Computed values

At the DFT-r2SCAN level, Zn2InN in P3m1 shows a cell volume per atom of 17.5 Å3/atom.
According to DFT-r2SCAN, NiAl2 in #225 has a cell volume per atom of 14.9 Å3/atom.
At the DFT-r2SCAN level, Zn2Al2O5 in #26 shows a cell volume per atom of 10.1 Å3/atom.
According to DFT-r2SCAN, Co3NiSn2 in #11 has a cell volume per atom of 13.9 Å3/atom.
According to DFT-r2SCAN, TiNbSn2 in Pm has a cell volume per atom of 20.3 Å3/atom.
According to r2SCAN+rVV10, FeCrTe5 in #58 has a cell volume per atom of 24.7 Å3/atom.
According to r2SCAN+rVV10, Cs6O(NO3)(N3)3 in #167 has a cell volume per atom of 22.5 Å3/atom.
According to r2SCAN+U, Hf2TiO5 in Cmcm has a cell volume per atom of 13.7 Å3/atom.
At the DFT-r2SCAN level, CaCdSe2 in #62 shows a cell volume per atom of 29.5 Å3/atom.
According to DFT-r2SCAN, Ho4Ga2AlSi2 in #8 has a cell volume per atom of 21.3 Å3/atom.
According to HSE06+D3, Y2ZrGeSe6 in #2 has a cell volume per atom of 23.3 Å3/atom.
According to DFT-r2SCAN, CuGa in #164 has a cell volume per atom of 13.9 Å3/atom.
According to DFT-r2SCAN, V3CoNi2Si3 in #38 has a cell volume per atom of 12.1 Å3/atom.
According to r2SCAN+U+rVV10, FeMoCl6 in #189 has a cell volume per atom of 24.8 Å3/atom.
At the DFT-r2SCAN level, GaPO4 in #65 shows a cell volume per atom of 8.6 Å3/atom. In the lab, GaPO4 (P3121) shows a volume of 12.74 Å³/atom (293 K, diffraction).
At the r2SCAN+rVV10 level, Bi2ZnZrO6 in #9 shows a cell volume per atom of 14.9 Å3/atom.